formula  space group  case  theory  remark  result  lab value
marcasite-type iron diselenide  Pnnm, No. 58  (010) face, d_slab = 14.5 Å  DFT-PBE  doubtful  CBM depth below vacuum 4.9 eV  -
Al8As7Sb  Pm  neutral H interstitial, 32-atom cell  DFT (LDA)  doubtful  net μ_spin per cell 0.007 Bohr magnetons; maximum local spin moment 0.001 Bohr magnetons  -
CoNiCu  C2/m  -  EAM (force field)  -  bulk modulus 155 GPa  -
intermetallic Ag9Ga2Sn  P-3m1, No. 164  -  DFT-PBEsol  doubtful  formation energy referenced to the Pm-3m phases of Ag3Ga and Ag3Sn 5.897 meV per atom  -
HfWO4  Cmmm  (010) surface, 10.5 Å film  DFT-PBE  -  γ_surf 0.8 J m⁻²  -
silicon(IV) oxide (SiO2)  -  (0001)-cut slab, ca. 7 Å thick, outermost oxygen exchanged for sulfur  LAK  -  theoretical minimum direct band gap 3.474 eV  -
intermetallic Pd3Cu3In2  Pmm2, No. 25  Au(Cu) (site 3 of 3), 16.7% Au-doped  BLYP  -  density of states N(E) averaged over approximately E_F ± 0.4 eV 0.318 states/eV per atom  -
gold indium tin antimonide (Au2InSnSb2)  R3m, No. 160  (11-20) face, d_slab = 4.8 Å  MACE-MPA-0 (machine-learned potential)  -  γ_surf 0.3 J m⁻²  -
WSSe  R3m, No. 160  2D slab, thickness 1 layer  PBE+D3(BJ)  -  mean nearest-neighbour (NN) spacing 2.455 Å; height difference Δz between the highest and lowest atoms 3.264 Å; lattice parameter along the a axis 3.220 Å  -
Cu2Zn  C2/m  (100) surface, 7.9 Å film  DFT (LDA)  -  density of states N(E) averaged over approximately E_F ± 0.2 eV 0.268 states/eV per atom  -
body-centered tetragonal zinc monoxide  -  (100) face, d_slab = 11.0 Å  DFT-PBEsol  -  CBM depth below vacuum 4.8 eV  ZnO (P63mc): electron affinity 4.2 eV (approximate)
BiSbSe3  -  2D slab  PBEsol+D3(BJ)  doubtful: it includes the strain energy of another functional's geometry  E_form -0.2 eV/atom  -
In2Ga2AlAs5  R3m  (11-20) surface, 4.1 Å film  AM05  -  valence band maximum below the vacuum level 5.1 eV  -
La3In  -  (111) film, about 9 Å thick, with Al for the outermost In  DFT-PBE  -  vacuum work function 3.0 eV  -
matlockite-type SrFCl  P4/nmm, No. 129  -  DFT-PBE  -  lattice parameter along the a axis 4.166 Å; length of lattice vector c 7.057 Å; crystallographic density D_x 3.852 g/cc; mean nearest-neighbour (NN) spacing 2.721 Å; closest atom–atom distance 2.517 Å  a = 4.11 Å (E0_1 type)
tungsten(IV) sulfide (WS2)  P63/mmc, No. 194  -  rev-vdW-DF2  -  harmonic average of the effective mass of holes over crystal directions 0.619 m_0  WS2 (single layer, P63/mmc): hole mass 0.39 m_e (monolayer, film, 300 K, parabolic fit of ARPES bands)